Computed values

PET-OMat-S+D3(BJ) (machine-learned potential) predicts that BiBr3 (P21/c) (+0.5% uniaxial strain along [010]) has a cell volume per atom of 35.5 Å³/atom. Experiment gives unstrained BiBr3 (C2/m) a volume of 36.37 Å³/atom (diffraction).